Simulation summary

crystal & space group & system & theory & remark & result & experimental value \\
\hline
Ga3BAs4 & R3m, rhombohedral & lattice parameters set to Ga3BP4 values & DFT (PBE) & doubtful: the gap is so narrow that the bands may be crossed or inverted & calculated smallest direct gap 0.149 eV & - \\
CuAgO & Cmme, orthorhombic & uniaxial strain ε = -1% along [001] & DFT (PBEsol) & - & lattice constant a 5.941 Å; density 7.110 g/cm³; mean distance to the nearest neighbour 1.908 Å; shortest distance from Cu to its first shell of neighbours 1.810 Å; longest distance from Cu to its first shell of neighbours 1.810 Å; mean transverse strain 0.333 % & - \\
zinc metasilicate & R32, rhombohedral & -1% (0001) biaxial strain & rigid-ion Morse (force field) & - & energy relative to the unstrained cell 2.765 meV/atom; mean in-plane stress, positive in tension -5.037 GPa & - \\
PdPt2CoSi4 & Pm, monoclinic & - & SevenNet-0 (machine-learned potential) & without LO-TO splitting & top optical phonon 359 cm⁻¹ & - \\
Hg3SeTe2 & C222, orthorhombic & - & DFT-LDA & - & volume 28.0 Å³ per atom & - \\
ReWS4 & P-6m2, hexagonal & at a pressure of 6 GPa & r2SCAN+rVV10 & - & lattice constant a 3.129 Å; lattice constant c 11.64 Å; density 8.381 g/cm³; mean distance to the nearest neighbour 2.386 Å & - \\
NiPt & R-3m & +2.4% uniaxial strain along [0001] & DFT (PBEsol) & - & density of states within about 0.2 eV of the Fermi level 1.497 states/eV per atom; mean Fermi velocity 3.344 10⁵ m/s; spin polarisation near the Fermi level -67.90 %; largest spin moment on one atom 0.790 μB; energy relative to the unstrained cell 7.743 meV/atom; uniaxial stress, positive in tension 7.734 GPa & unstrained Ni0.5Pt0.5 (alloy, Fm-3m): ordered moment = 0.28 μB (for Ni, magnetic diffuse neutron scattering) \\
ZnMgO2 & R-3m, rhombohedral & - & r2SCAN meta-GGA & doubtful: it includes the strain energy of another functional's geometry & energy of formation -2.30 eV per atom & - \\
divanadium hydride & C222, orthorhombic & - & DFT (PBE) & - & density of states within about 0.2 eV of the Fermi level 0.685 states/eV per atom; mean Fermi velocity 3.330 10⁵ m/s & - \\
GeSiN2 & P3m1, trigonal & - & MACE-MPA-0+D3(BJ) (machine-learned potential) & - & lowest optical phonon at the zone centre (negative if imaginary) 126.3 cm⁻¹ & - \\
sodium bismuth sulfide & R-3m, rhombohedral & - & DFT (PBEsol) & - & lattice constant a 4.014 Å; lattice constant c 20.17 Å; density 5.241 g/cm³; mean distance to the nearest neighbour 2.841 Å; shortest distance from S to its first shell of neighbours 2.819 Å; longest distance from S to its first shell of neighbours 2.908 Å & - \\
Nb5Ta5Ge6 & Cm, monoclinic & - & DFT (PBEsol) & - & lattice constant a 9.355 Å; lattice constant b 9.361 Å; lattice constant c 7.587 Å; density 11.45 g/cm³; mean distance to the nearest neighbour 2.620 Å; β of the conventional cell 128.0 ° & - \\
3C-SiC & F-43m & +1.2% uniaxial strain along [001] & EDIP (force field) & - & volume 10.4 Å³ per atom & unstrained SiC (F-43m): volume = 10.35 Å³/atom (diffraction) \\
InSc2BN4 & R-3m, rhombohedral & - & PET-OMAD-S (machine-learned potential) & doubtful: the cell is unstable against strain in DFT & elastic constant C11 -467.2 GPa; elastic constant C12 976.0 GPa; elastic constant C13 122.8 GPa; elastic constant C33 416.2 GPa; elastic constant C44 -76.68 GPa & - \\
MoWN2 & Pnnm, orthorhombic & -0.8% (001) biaxial strain & DFT (PBE) & - & lattice constant a 4.910 Å; lattice constant b 5.703 Å; lattice constant c 2.874 Å; density 12.70 g/cm³; mean distance to the nearest neighbour 2.174 Å; shortest distance from Mo to its first shell of neighbours 2.174 Å & - \\
TaBaO3 & Pm-3m, cubic & - & DFT (PBEsol) & - & bulk modulus 196 GPa & - \\